Cu2ZnSiSe4 (space group I-42m)
functional: HSE06 hybrid DFT
calculated electronic band gap: 1.57 eV
observed: Cu2ZnSiSe4 (Pmn21): band gap 2.35 eV (roughly, a direct gap, at room temperature, by electrolyte electroreflectance, on a single crystal)

fluorite-type scandium(II) hydride
functional: PBEsol, Reuss's bound at 300 K
PBEsol-calculated K_Reuss at 300 K: 92 GPa
observed: bulk modulus 114 GPa

Ag2I2TeZn (space group Pmn21, No. 31)
functional: DD-RSH-CAM with spin-orbit coupling
calculated electronic band gap: 2.81 eV

Hf2O6RaSr (space group Cmcm, No. 63)
functional: DFT (PBEsol)
electronic part of the relative permittivity (ε_el): 4.67
minimum optical phonon frequency at q = 0: 52 cm⁻¹
top of the phonon spectrum at Γ with the LO–TO correction applied: 800 cm⁻¹
average frequency of the IR-active modes: 85 cm⁻¹

LiMgIrSn (space group F-43m)
functional: r2SCAN meta-GGA
magnetic moment: 0.00 μB per atom

AuSc2Tc (space group Fm-3m, No. 225)
functional: r2SCAN meta-GGA
bulk resistivity at room temperature: 7.0 μΩ-cm

orthorhombic praseodymium scandium oxide
functional: DFT-LDA
remark: without LO-TO splitting
highest Γ-point phonon frequency: 682 cm⁻¹

ErGa2 (space group P6/mmm, No. 191)
functional: r²SCAN, at 300 K with vibrations
mean atomic volume at T = 300 K (r²SCAN, lattice vibrations included): 20.41 Å³/atom
observed: volume 20.26 Å³/atom (diffraction)